Relaxed structures from a DFT study of Co on Ta's site in Ta3N5 (Cmcm)

They can include metastable forms and reference structures, such as a clean host or a free molecule. Learned potentials proposed many of the starting structures, and made any amorphous part.

A periodic cell (CoN50Ta29, charge -1, atomic moments summing to 2.7 μB), relaxed in r2SCAN with forces of up to 0.11 eV/Å left:
80
Lattice="0 -10.2616 0 0 0 10.2984 -9.6807 -5.1308 0" pbc="T T T"
Ta -3.861 -11.633 0.62
Ta -9.674 -6.473 0.63
Ta -5.807 -6.5 0.621
N -5.797 -12.233 0.749
Ta -7.757 -11.668 0.679
N -3.88 -7.105 0.75
Ta -1.909 -6.538 0.677
N -9.679 -12.266 0.805
N -7.749 -7.085 0.762
N -1.927 -1.96 0.76
N -7.747 -9.777 1.223
N -3.875 -9.782 1.22
N -5.807 -4.649 1.219
N -1.934 -4.648 1.224
N -0.011 -9.748 1.266
N -7.7 -12.66 2.571
Co -0.039 -8.43 2.571
Ta -3.877 -8.25 2.572
Ta -7.757 -8.245 2.571
N -5.815 -7.548 2.572
N -1.981 -7.538 2.574
Ta -5.823 -3.115 2.572
Ta -1.941 -3.116 2.572
N -3.864 -2.416 2.571
N 0 -2.446 2.572
N -9.675 -14.877 3.879
N -7.739 -9.776 3.921
N -3.873 -9.782 3.927
N -5.802 -4.649 3.928
N -1.934 -4.646 3.923
N -0.003 -7.133 4.34
N -5.799 -12.235 4.393
N -7.751 -7.086 4.381
N -3.882 -7.104 4.394
N -1.929 -1.96 4.381
Ta -7.762 -11.668 4.466
Ta -3.865 -11.633 4.528
Ta -9.677 -6.474 4.516
Ta -5.811 -6.499 4.528
Ta -1.916 -6.535 4.474
Ta 0 -8.853 5.726
Ta -7.753 -8.914 5.756
Ta -3.877 -8.89 5.765
Ta -5.805 -3.756 5.766
Ta -1.926 -3.78 5.756
N -7.74 -13.409 5.896
N -9.676 -8.279 5.907
N -5.813 -8.298 5.915
N -1.934 -8.279 5.896
N -3.861 -3.168 5.914
N -0.007 -0.46 6.345
N -7.77 -10.75 6.363
N -3.867 -10.743 6.375
N -5.814 -5.61 6.375
N -1.914 -5.619 6.366
N -9.677 -12.954 7.722
N -5.805 -12.953 7.723
Ta -7.739 -12.261 7.722
Ta -3.848 -12.278 7.724
N -7.749 -7.811 7.723
N -3.866 -7.825 7.723
Ta -9.668 -7.121 7.722
Ta -5.807 -7.148 7.724
Ta -1.918 -7.13 7.724
N -1.921 -2.68 7.723
N -7.769 -10.75 9.077
N -3.863 -10.742 9.069
N -9.669 -5.591 9.097
N -5.807 -5.61 9.068
N -1.906 -5.621 9.08
N -7.741 -13.411 9.55
N -9.678 -8.281 9.538
N -5.814 -8.299 9.533
N -1.935 -8.281 9.55
N -3.861 -3.171 9.533
Ta -7.757 -8.913 9.683
Ta -3.878 -8.887 9.676
Ta -0.001 -8.851 9.713
Ta -5.806 -3.756 9.676
Ta -1.927 -3.78 9.686

A periodic cell (CoN50Ta29, charge -1, atomic moments summing to 4.5 μB), relaxed in r2SCAN with forces of up to 0.17 eV/Å left:
80
Lattice="0 -10.2616 0 0 0 10.2984 -9.6807 -5.1308 0" pbc="T T T"
Ta -3.87 -11.637 0.62
Ta -9.675 -6.493 0.611
Ta -5.802 -6.501 0.62
Ta -7.769 -11.658 0.672
N -0.001 -7.063 0.706
Ta -1.902 -6.525 0.658
N -5.802 -12.24 0.754
N -7.744 -7.086 0.761
N -3.878 -7.113 0.756
N -1.934 -1.962 0.759
N -7.746 -9.772 1.224
N -3.874 -9.785 1.227
N -0.02 -9.767 1.228
N -5.812 -4.651 1.225
N -1.939 -4.645 1.224
N -7.749 -12.655 2.571
Co -0.056 -8.4 2.564
Ta -7.758 -8.24 2.571
Ta -3.873 -8.246 2.571
N -5.812 -7.561 2.573
N -1.939 -7.538 2.572
Ta -5.84 -3.111 2.572
Ta -1.949 -3.11 2.571
N -3.878 -2.43 2.572
N -0.004 -2.418 2.573
N -7.751 -9.77 3.923
N -3.87 -9.784 3.922
N -0.006 -9.762 3.919
N -5.809 -4.651 3.923
N -1.927 -4.643 3.924
N -5.804 -12.241 4.386
N -7.744 -7.085 4.382
N -3.877 -7.11 4.385
N -0.002 -7.066 4.434
N -1.936 -1.962 4.382
Ta -7.774 -11.658 4.478
Ta -3.872 -11.637 4.527
Ta -9.677 -6.489 4.531
Ta -5.803 -6.501 4.528
Ta -1.903 -6.526 4.488
Ta -9.677 -14 5.741
Ta -7.745 -8.915 5.763
Ta -3.873 -8.892 5.76
Ta -5.804 -3.757 5.76
Ta -1.929 -3.775 5.759
N -7.735 -13.413 5.898
N -9.673 -8.289 5.907
N -5.806 -8.297 5.912
N -1.935 -8.286 5.901
N -3.862 -3.165 5.911
N -7.727 -10.746 6.374
N -3.869 -10.745 6.372
N -9.68 -5.597 6.372
N -5.805 -5.612 6.372
N -1.951 -5.614 6.374
N -9.673 -12.951 7.725
N -5.8 -12.964 7.723
Ta -7.725 -12.266 7.724
Ta -3.848 -12.281 7.723
N -7.737 -7.816 7.723
N -3.864 -7.836 7.724
Ta -9.662 -7.134 7.723
Ta -5.8 -7.148 7.723
Ta -1.927 -7.136 7.722
N -1.923 -2.685 7.722
N -7.731 -10.746 9.07
N -3.865 -10.747 9.071
N -9.668 -5.598 9.068
N -5.803 -5.614 9.071
N -1.936 -5.615 9.07
N -7.736 -13.416 9.549
N -9.675 -8.291 9.538
N -5.807 -8.297 9.535
N -1.937 -8.289 9.545
N -3.864 -3.169 9.534
Ta -7.745 -8.913 9.679
Ta -3.874 -8.892 9.683
Ta 0 -8.864 9.702
Ta -5.807 -3.758 9.681
Ta -1.933 -3.774 9.681

A periodic cell (CoN50Ta29, charge +1, atomic moments summing to 0.7 μB), relaxed in r2SCAN with forces of up to 0.64 eV/Å left:
80
Lattice="0 -10.2616 0 0 0 10.2984 -9.6807 -5.1308 0" pbc="T T T"
Ta -3.87 -11.644 0.636
Ta -9.678 -6.632 0.586
Ta -5.803 -6.511 0.637
Ta -7.743 -11.679 0.681
N -0.001 -7.209 0.718
N -3.881 -7.128 0.744
Ta -1.93 -6.546 0.686
N -5.801 -12.256 0.751
N -7.73 -7.136 0.776
N -1.949 -1.996 0.778
N -7.783 -9.803 1.232
N -3.865 -9.79 1.247
N -5.82 -4.658 1.246
N -1.892 -4.666 1.228
N -0.007 -9.885 1.339
N -0.019 -9.409 2.525
N -7.724 -12.545 2.6
Ta -7.731 -8.266 2.563
Ta -3.862 -8.239 2.59
N -5.788 -7.589 2.577
Co -0.011 -7.596 2.625
N -1.966 -7.388 2.598
Ta -5.84 -3.103 2.59
Ta -1.965 -3.134 2.567
N -3.894 -2.458 2.58
N -0.001 -2.454 2.571
N -7.759 -9.8 3.942
N -3.869 -9.782 3.929
N -5.816 -4.65 3.934
N -1.915 -4.664 3.944
N -5.803 -12.252 4.425
N -7.72 -7.092 4.353
N -3.879 -7.128 4.427
N -1.954 -1.957 4.357
Ta -7.742 -11.678 4.509
Ta -3.872 -11.636 4.533
N -0.003 -7.255 4.541
Ta -5.798 -6.502 4.541
Ta -1.933 -6.543 4.504
Ta -9.674 -6.764 4.619
Ta -7.696 -8.95 5.778
Ta -3.884 -8.904 5.771
N -9.675 -8.262 5.847
Ta -5.799 -3.774 5.774
Ta -1.988 -3.815 5.781
N -5.818 -8.31 5.929
N -3.86 -3.182 5.924
N -7.708 -13.44 5.962
Ta -0.002 -8.712 6.027
N -1.969 -8.305 5.963
N -9.678 -5.537 6.154
N -7.72 -10.754 6.407
N -3.868 -10.758 6.375
N -5.799 -5.627 6.379
N -1.968 -5.619 6.407
N -5.762 -12.938 7.743
Ta -3.818 -12.261 7.742
N -7.784 -7.809 7.711
N -3.909 -7.817 7.743
Ta -5.836 -7.138 7.743
N -1.888 -2.671 7.705
Ta -7.632 -12.262 7.766
N 0.001 -7.826 7.785
Ta -9.667 -7.056 7.769
Ta -2.03 -7.129 7.765
N -7.711 -10.762 9.091
N -3.854 -10.756 9.091
N -9.673 -5.607 9.111
N -5.815 -5.626 9.091
N -1.977 -5.627 9.088
N -7.727 -13.451 9.534
N -9.679 -8.29 9.52
N -5.825 -8.318 9.533
N -1.949 -8.313 9.535
N -3.853 -3.185 9.537
Ta -7.736 -8.93 9.691
Ta -3.886 -8.902 9.709
Ta -0.001 -8.834 9.717
Ta -5.796 -3.775 9.706
Ta -1.95 -3.8 9.692

A periodic cell (CoN50Ta29, charge +1, atomic moments summing to 2.5 μB), relaxed in r2SCAN with forces of up to 0.68 eV/Å left:
80
Lattice="0 -10.2616 0 0 0 10.2984 -9.6807 -5.1308 0" pbc="T T T"
Ta -3.878 -11.645 0.632
Ta -9.678 -6.687 0.61
Ta -5.794 -6.514 0.633
Ta -7.745 -11.667 0.678
N -3.88 -7.13 0.749
N 0 -7.128 0.748
Ta -1.929 -6.534 0.682
N -5.801 -12.258 0.755
N -7.723 -7.137 0.771
N -1.955 -1.997 0.772
N -7.749 -9.792 1.225
N -3.867 -9.793 1.246
N -5.82 -4.662 1.244
N -1.931 -4.656 1.223
N -0.002 -9.896 1.308
N -7.724 -12.579 2.603
N -0.015 -9.592 2.569
Ta -7.716 -8.269 2.566
Ta -3.861 -8.25 2.591
Co -0.009 -7.689 2.643
N -5.785 -7.583 2.581
N -1.966 -7.423 2.602
Ta -5.843 -3.115 2.589
Ta -1.982 -3.137 2.568
N -3.895 -2.453 2.582
N -0.001 -2.467 2.556
N -7.751 -9.794 3.94
N -3.87 -9.78 3.934
N -1.918 -4.659 3.942
N -5.813 -4.648 3.937
N -7.722 -7.087 4.347
N -5.802 -12.247 4.421
N -3.88 -7.123 4.425
N -1.953 -1.951 4.35
Ta -7.735 -11.668 4.509
Ta -3.871 -11.633 4.535
N -0.002 -7.217 4.535
Ta -5.8 -6.499 4.542
Ta -1.94 -6.534 4.5
Ta -9.675 -6.732 4.592
Ta -7.704 -8.938 5.778
Ta -3.882 -8.897 5.777
N -9.676 -8.239 5.834
Ta -5.802 -3.768 5.778
Ta -1.983 -3.804 5.782
N -5.818 -8.304 5.929
N -3.861 -3.175 5.923
N -7.71 -13.428 5.954
Ta -0.003 -8.702 6.027
N -1.967 -8.294 5.954
N -9.679 -5.524 6.148
N -3.871 -10.753 6.377
N -7.723 -10.744 6.405
N -5.798 -5.622 6.382
N -1.973 -5.61 6.406
N -5.774 -12.94 7.746
Ta -3.829 -12.26 7.737
N -7.778 -7.804 7.712
N -3.896 -7.818 7.747
Ta -5.826 -7.137 7.739
N -1.894 -2.669 7.707
Ta -7.653 -12.26 7.77
N 0.001 -7.806 7.776
Ta -9.667 -7.057 7.757
Ta -2.007 -7.124 7.766
N -7.716 -10.755 9.088
N -3.854 -10.755 9.09
N -9.671 -5.599 9.088
N -5.818 -5.624 9.09
N -1.964 -5.621 9.087
N -9.679 -8.274 9.511
N -5.815 -8.317 9.53
N -3.862 -3.184 9.533
N -7.744 -13.44 9.551
N -1.933 -8.307 9.553
Ta -7.721 -8.922 9.681
Ta -3.873 -8.903 9.709
Ta -5.81 -3.774 9.706
Ta -1.964 -3.791 9.683
Ta -0.003 -8.889 9.778

A periodic cell (CoN50Ta29, charge +3, atomic moments summing to 1 μB), relaxed in r2SCAN with forces of up to 0.31 eV/Å left:
80
Lattice="0 -10.2616 0 0 0 10.2984 -9.6807 -5.1308 0" pbc="T T T"
Ta -9.675 -6.812 0.545
Ta -3.881 -11.63 0.645
Ta -5.788 -6.501 0.641
Ta -7.729 -11.664 0.678
Ta -1.942 -6.534 0.682
N -5.809 -12.243 0.756
N 0 -7.24 0.763
N -7.72 -7.101 0.784
N -3.869 -7.12 0.753
N -1.957 -1.971 0.78
N -7.752 -9.786 1.222
N -1.932 -4.653 1.224
N -5.83 -4.648 1.249
N -3.855 -9.779 1.252
N -0.024 -9.933 1.412
N -0.021 -9.407 2.449
N -7.733 -12.539 2.601
Ta -7.706 -8.271 2.582
Ta -3.865 -8.236 2.596
N -5.779 -7.583 2.583
Co -0.005 -7.63 2.638
N -1.954 -7.379 2.604
Ta -5.836 -3.103 2.596
Ta -1.989 -3.143 2.585
N -3.899 -2.454 2.583
N 0 -2.464 2.562
N -3.857 -9.771 3.937
N -5.823 -4.637 3.939
N -7.737 -9.789 3.951
N -1.929 -4.654 3.955
N -5.804 -12.239 4.425
N -7.717 -7.08 4.354
N -3.877 -7.115 4.427
N -1.957 -1.948 4.359
Ta -7.721 -11.666 4.522
Ta -3.873 -11.622 4.536
N -0.001 -7.251 4.522
Ta -5.798 -6.488 4.542
Ta -1.953 -6.533 4.514
Ta -9.674 -6.807 4.625
Ta -7.683 -8.937 5.788
Ta -3.885 -8.893 5.776
Ta -5.795 -3.764 5.78
Ta -2 -3.805 5.793
N -9.675 -8.277 5.855
N -5.815 -8.297 5.938
N -3.861 -3.169 5.933
N -7.715 -13.427 5.963
Ta -0.002 -8.716 6.005
N -1.961 -8.293 5.963
N -9.678 -5.539 6.147
N -7.72 -10.744 6.408
N -3.868 -10.745 6.378
N -5.801 -5.615 6.383
N -1.977 -5.612 6.412
N -5.758 -12.925 7.747
Ta -3.818 -12.237 7.741
N -7.795 -7.782 7.723
Ta -5.834 -7.114 7.741
Ta -9.666 -7.01 7.728
N -1.875 -2.648 7.718
Ta -7.605 -12.243 7.754
N -3.912 -7.805 7.751
N 0 -7.815 7.773
Ta -2.057 -7.108 7.754
N -7.72 -10.757 9.086
N -3.859 -10.747 9.097
N -5.804 -5.616 9.097
N -1.958 -5.626 9.088
N -9.673 -5.595 9.154
N -7.735 -13.442 9.544
N -5.818 -8.308 9.54
N -3.861 -3.177 9.537
N 0.001 -3.161 9.525
Ta -0.002 -8.797 9.558
N -1.94 -8.309 9.55
Ta -7.699 -8.937 9.676
Ta -3.886 -8.9 9.711
Ta -5.796 -3.77 9.711
Ta -1.99 -3.808 9.681

A periodic cell (CoN50Ta29, charge +3, atomic moments summing to 2.8 μB), relaxed in r2SCAN with forces of up to 0.49 eV/Å left:
80
Lattice="0 -10.2616 0 0 0 10.2984 -9.6807 -5.1308 0" pbc="T T T"
Ta -9.671 -6.826 0.526
Ta -3.886 -11.65 0.646
Ta -5.782 -6.512 0.64
Ta -7.747 -11.676 0.675
N -0.003 -7.218 0.685
Ta -1.927 -6.54 0.672
N -5.816 -12.258 0.762
N -7.718 -7.107 0.779
N -3.863 -7.131 0.759
N -1.954 -1.979 0.775
N -7.769 -9.797 1.219
N -3.863 -9.795 1.248
N -1.911 -4.662 1.222
N -5.826 -4.661 1.251
N -0.031 -9.939 1.401
N -0.022 -9.492 2.472
N -7.739 -12.575 2.607
Ta -7.713 -8.278 2.576
Ta -3.874 -8.25 2.59
N -5.784 -7.59 2.58
N -1.949 -7.415 2.608
Ta -5.83 -3.117 2.595
Ta -1.984 -3.148 2.58
N -3.896 -2.464 2.582
N 0 -2.47 2.558
Co -0.011 -7.633 2.706
N -7.729 -9.788 3.949
N -3.853 -9.777 3.938
N -5.821 -4.646 3.946
N -1.941 -4.657 3.954
N -7.722 -7.085 4.349
N -5.804 -12.235 4.415
N -3.88 -7.115 4.415
N -1.958 -1.954 4.356
Ta -7.708 -11.652 4.544
Ta -3.871 -11.628 4.532
Ta -5.804 -6.499 4.537
Ta -1.972 -6.521 4.537
N -0.002 -7.203 4.575
Ta -9.678 -6.79 4.615
Ta -7.686 -8.934 5.789
Ta -3.888 -8.903 5.775
N -9.674 -8.268 5.847
Ta -5.793 -3.768 5.781
Ta -1.996 -3.796 5.791
N -5.815 -8.297 5.928
N -3.861 -3.167 5.926
N -7.712 -13.424 5.96
Ta -0.003 -8.705 6.019
N -1.965 -8.293 5.959
N -9.679 -5.535 6.148
N -3.869 -10.75 6.378
N -7.704 -10.742 6.414
N -5.806 -5.617 6.379
N -1.988 -5.607 6.413
N -5.754 -12.937 7.747
Ta -3.82 -12.242 7.742
N -7.793 -7.788 7.718
N -3.916 -7.816 7.743
Ta -5.833 -7.119 7.738
Ta -9.665 -7.008 7.723
N -1.877 -2.654 7.717
Ta -7.597 -12.247 7.761
N 0 -7.79 7.776
Ta -2.063 -7.113 7.756
N -7.687 -10.763 9.088
N -3.865 -10.756 9.099
N -5.795 -5.627 9.095
N -1.992 -5.632 9.085
N -9.669 -5.605 9.15
N -7.726 -13.456 9.536
N -9.68 -8.307 9.514
N -5.817 -8.311 9.539
N -1.949 -8.323 9.537
N -3.862 -3.183 9.54
Ta -0.002 -8.788 9.558
Ta -7.696 -8.944 9.675
Ta -3.889 -8.91 9.714
Ta -5.794 -3.784 9.715
Ta -1.993 -3.814 9.678

A periodic cell (CoN50Ta29, charge -2), relaxed in r2SCAN with forces of up to 0.11 eV/Å left:
80
Lattice="0 -10.2616 0 0 0 10.2984 -9.6807 -5.1308 0" pbc="T T T"
Ta -7.746 -11.622 0.601
Ta -3.864 -11.636 0.609
Ta -9.677 -6.497 0.644
Ta -5.807 -6.508 0.612
Ta -1.922 -6.494 0.598
N -9.679 -12.223 0.739
N -5.806 -12.236 0.758
N -7.742 -7.096 0.765
N -3.872 -7.104 0.756
N -1.94 -1.966 0.766
N -7.749 -9.778 1.222
N -3.871 -9.783 1.219
N -5.812 -4.652 1.22
N -1.932 -4.647 1.22
N -0.003 -9.773 1.257
N -7.747 -12.673 2.577
Ta -7.778 -8.251 2.584
Ta -0.012 -8.251 2.617
Ta -3.881 -8.242 2.57
N -5.812 -7.578 2.573
N -1.937 -7.544 2.575
Ta -5.821 -3.11 2.579
Ta -1.924 -3.12 2.586
N -0.002 -2.453 2.559
N -3.871 -2.445 2.579
N -7.772 -9.791 3.935
N -3.869 -9.791 3.91
N -5.814 -4.659 3.911
N -1.913 -4.66 3.933
N -0.005 -9.701 3.965
N -5.805 -12.246 4.39
N -7.758 -7.078 4.384
N -3.878 -7.114 4.385
N -0.002 -7.128 4.449
N -1.92 -1.952 4.389
Ta -3.854 -11.642 4.529
Ta -5.819 -6.505 4.531
Ta -7.757 -11.679 4.556
Ta -1.924 -6.545 4.558
Ta -9.674 -6.375 4.63
Co -0.006 -8.795 5.721
Ta -7.755 -8.903 5.758
Ta -3.841 -8.901 5.756
Ta -5.845 -3.767 5.769
Ta -1.922 -3.769 5.757
N -7.755 -13.455 5.888
N -9.675 -8.29 5.921
N -5.814 -8.3 5.905
N -1.925 -8.323 5.894
N -3.858 -3.171 5.903
N -7.726 -10.753 6.385
N -3.87 -10.756 6.368
N -5.798 -5.624 6.369
N -1.945 -5.622 6.385
N -9.674 -5.541 6.401
N -9.676 -12.977 7.721
N -5.804 -12.984 7.707
Ta -7.765 -12.331 7.667
Ta -3.855 -12.293 7.705
N -3.875 -7.858 7.716
N -7.743 -7.817 7.732
Ta -5.802 -7.163 7.71
Ta -1.893 -7.206 7.666
Ta -9.671 -7.05 7.68
N -1.927 -2.672 7.723
N -7.756 -10.75 9.062
N -3.878 -10.75 9.069
N -9.676 -5.601 9.112
N -5.799 -5.619 9.069
N -1.923 -5.621 9.06
N -7.736 -13.429 9.534
N -5.812 -8.297 9.537
N -1.939 -8.298 9.533
N -3.866 -3.168 9.529
N -0.001 -3.15 9.541
Ta -7.769 -8.897 9.654
Ta -3.878 -8.891 9.666
Ta -0.001 -8.875 9.673
Ta -5.81 -3.762 9.673
Ta -1.92 -3.772 9.659

A periodic cell (CoN50Ta29, charge -2, atomic moments summing to 1.9 μB), relaxed in r2SCAN with forces of up to 0.21 eV/Å left:
80
Lattice="0 -10.2616 0 0 0 10.2984 -9.6807 -5.1308 0" pbc="T T T"
Ta -7.734 -11.624 0.605
Ta -3.862 -11.629 0.615
Ta -9.676 -6.484 0.614
Ta -5.809 -6.503 0.617
Ta -1.934 -6.495 0.609
N -9.68 -12.211 0.746
N -5.799 -12.23 0.766
N -7.748 -7.089 0.769
N -3.88 -7.102 0.764
N -1.934 -1.959 0.77
N -7.749 -9.775 1.223
N -3.882 -9.78 1.231
N -0.002 -9.771 1.223
N -5.801 -4.65 1.228
N -1.936 -4.645 1.222
N -7.743 -12.681 2.576
Ta -7.772 -8.26 2.577
Ta -3.883 -8.247 2.578
Ta -0.011 -8.244 2.578
N -5.809 -7.578 2.578
N -1.941 -7.551 2.573
Ta -5.82 -3.115 2.58
Ta -1.929 -3.127 2.579
N -0.002 -2.472 2.555
N -3.874 -2.444 2.58
N -0.002 -9.793 3.84
N -7.781 -9.803 3.934
N -3.855 -9.787 3.927
N -5.823 -4.654 3.925
N -1.899 -4.672 3.933
N -5.812 -12.241 4.396
N -0.002 -7.182 4.412
N -7.744 -7.098 4.38
N -3.87 -7.107 4.393
N -1.934 -1.971 4.384
Ta -3.859 -11.64 4.533
Ta -5.814 -6.504 4.537
Ta -7.758 -11.686 4.569
Ta -1.923 -6.552 4.572
Ta -9.675 -6.457 4.575
Co -0.006 -8.932 5.533
Ta -7.746 -8.91 5.754
Ta -3.824 -8.885 5.781
Ta -5.856 -3.754 5.785
Ta -1.93 -3.777 5.753
N -7.77 -13.421 5.934
N -9.676 -8.311 5.905
N -5.803 -8.301 5.909
N -1.909 -8.289 5.937
N -3.87 -3.173 5.906
N -9.677 -5.575 6.326
N -3.857 -10.75 6.372
N -7.72 -10.746 6.392
N -5.817 -5.62 6.375
N -1.952 -5.615 6.392
N -5.795 -12.986 7.723
Ta -7.771 -12.31 7.695
Ta -3.857 -12.288 7.708
N -3.882 -7.858 7.733
N -7.748 -7.806 7.722
Ta -5.805 -7.158 7.712
Ta -1.888 -7.18 7.7
Ta -9.673 -7.051 7.671
N -1.925 -2.668 7.717
N -9.676 -12.822 7.892
N -7.723 -10.736 9.077
N -3.883 -10.747 9.072
N -9.675 -5.588 9.076
N -5.792 -5.615 9.074
N -1.954 -5.608 9.077
N -5.821 -8.285 9.543
N -3.858 -3.154 9.539
N 0 -3.14 9.525
N -7.718 -13.427 9.56
N -1.958 -8.302 9.558
Ta -7.767 -8.887 9.66
Ta -3.887 -8.891 9.671
Ta -0.003 -8.852 9.655
Ta -5.802 -3.76 9.674
Ta -1.924 -3.76 9.663

A periodic cell (CoN50Ta29, charge -2, atomic moments summing to 3.7 μB), relaxed in r2SCAN with forces of up to 0.34 eV/Å left:
80
Lattice="0 -10.2616 0 0 0 10.2984 -9.6807 -5.1308 0" pbc="T T T"
Ta -7.738 -11.631 0.609
Ta -3.866 -11.638 0.616
Ta -9.677 -6.489 0.626
Ta -5.805 -6.507 0.617
Ta -1.931 -6.502 0.613
N 0.001 -7.081 0.743
N -5.801 -12.236 0.758
N -7.744 -7.096 0.763
N -3.878 -7.105 0.758
N -1.936 -1.969 0.761
N -7.745 -9.78 1.229
N -3.885 -9.784 1.224
N -0.008 -9.774 1.221
N -5.8 -4.653 1.224
N -1.944 -4.65 1.229
N -7.729 -12.697 2.562
Ta -7.768 -8.25 2.584
Ta -3.886 -8.248 2.576
Ta -0.008 -8.233 2.592
N -5.813 -7.562 2.573
N -1.953 -7.575 2.563
Ta -5.817 -3.115 2.58
Ta -1.934 -3.116 2.586
N -0.002 -2.461 2.566
N -3.871 -2.425 2.575
N -9.656 -14.887 3.876
N -7.709 -9.778 3.932
N -3.863 -9.786 3.921
N -5.811 -4.655 3.92
N -1.969 -4.645 3.929
N -0.002 -6.972 4.28
N -5.808 -12.247 4.392
N -7.75 -7.087 4.391
N -3.874 -7.113 4.391
N -1.929 -1.955 4.391
Ta -7.772 -11.66 4.55
Ta -3.868 -11.636 4.539
Ta -5.81 -6.502 4.538
Ta -1.91 -6.52 4.546
Ta -9.676 -6.419 4.57
Co -0.029 -8.965 5.705
Ta -7.743 -8.902 5.755
Ta -3.83 -8.885 5.769
Ta -5.855 -3.751 5.773
Ta -1.933 -3.766 5.759
N -7.79 -13.413 5.904
N -9.676 -8.345 5.915
N -5.794 -8.298 5.91
N -1.886 -8.286 5.9
N -3.879 -3.163 5.909
N -7.729 -10.745 6.384
N -3.855 -10.746 6.376
N -5.829 -5.616 6.373
N -1.946 -5.614 6.379
N -0.001 -0.511 6.389
N -5.807 -12.984 7.713
Ta -7.771 -12.303 7.695
Ta -3.864 -12.294 7.712
N -3.865 -7.853 7.716
N -7.737 -7.825 7.727
Ta -5.796 -7.163 7.715
Ta -1.885 -7.167 7.706
Ta -9.669 -7.12 7.688
N -1.935 -2.698 7.724
N -9.677 -12.857 7.856
N -7.723 -10.744 9.075
N -3.88 -10.749 9.069
N -9.674 -5.613 9.085
N -5.791 -5.619 9.068
N -1.948 -5.614 9.074
N -5.811 -8.29 9.536
N -3.867 -3.159 9.537
N 0.001 -3.172 9.548
N -7.726 -13.433 9.551
N -1.95 -8.304 9.55
Ta -7.761 -8.896 9.674
Ta -3.879 -8.897 9.673
Ta -0.002 -8.883 9.66
Ta -5.809 -3.767 9.677
Ta -1.929 -3.766 9.675

A periodic cell (CoN50Ta29, atomic moments summing to 1.8 μB), relaxed in r2SCAN with forces of up to 0.12 eV/Å left:
80
Lattice="0 -10.2616 0 0 0 10.2984 -9.6807 -5.1308 0" pbc="T T T"
Ta -7.734 -11.623 0.599
Ta -3.869 -11.63 0.605
Ta -9.677 -6.491 0.639
Ta -5.802 -6.504 0.607
Ta -1.936 -6.494 0.605
N -9.68 -12.219 0.751
N -5.805 -12.232 0.762
N -7.744 -7.096 0.767
N -3.873 -7.105 0.76
N -1.936 -1.965 0.767
N -7.746 -9.771 1.218
N -3.869 -9.781 1.22
N -5.811 -4.652 1.216
N -1.934 -4.639 1.215
N 0 -9.779 1.293
N -7.753 -12.678 2.578
Ta -7.752 -8.255 2.57
Ta -3.876 -8.252 2.574
Ta -0.008 -8.222 2.571
N -5.802 -7.585 2.579
N -1.933 -7.538 2.576
Ta -5.824 -3.121 2.571
Ta -1.946 -3.123 2.57
N -3.88 -2.454 2.578
N -0.001 -2.42 2.581
N -7.79 -9.793 3.934
N -3.853 -9.796 3.917
N -5.826 -4.662 3.914
N -1.89 -4.659 3.931
N -0.022 -9.721 4.019
N -5.825 -12.253 4.404
N -0.004 -7.174 4.442
N -7.741 -7.099 4.38
N -3.86 -7.122 4.405
N -1.939 -1.967 4.384
Ta -3.88 -11.647 4.523
Ta -5.798 -6.507 4.526
Ta -1.919 -6.526 4.545
Ta -7.763 -11.665 4.551
Ta -9.677 -6.532 4.555
Co -0.015 -8.889 5.656
Ta -7.742 -8.899 5.761
Ta -3.839 -8.91 5.771
Ta -5.851 -3.779 5.774
Ta -1.942 -3.768 5.768
N -7.812 -13.463 5.907
N -5.804 -8.32 5.907
N -1.863 -8.331 5.904
N -9.678 -8.222 5.902
N -3.873 -3.193 5.904
N -9.666 -5.497 6.335
N -3.876 -10.762 6.364
N -7.748 -10.749 6.382
N -5.805 -5.633 6.367
N -1.932 -5.619 6.379
N -5.819 -12.986 7.693
Ta -7.772 -12.307 7.697
Ta -3.864 -12.292 7.709
N -3.853 -7.859 7.696
N -7.751 -7.787 7.715
Ta -5.79 -7.162 7.713
Ta -1.88 -7.174 7.702
Ta -9.665 -7.052 7.717
N -1.922 -2.657 7.71
N -9.676 -12.934 7.803
N -3.879 -10.752 9.065
N -7.753 -10.74 9.066
N -9.677 -5.58 9.103
N -5.791 -5.619 9.067
N -1.921 -5.61 9.064
N -9.678 -8.256 9.518
N -5.809 -8.295 9.525
N -1.944 -8.29 9.55
N -3.866 -3.164 9.524
N -7.732 -13.418 9.552
Ta -7.758 -8.889 9.666
Ta -3.875 -8.898 9.67
Ta -0.002 -8.852 9.678
Ta -5.809 -3.763 9.67
Ta -1.927 -3.759 9.663
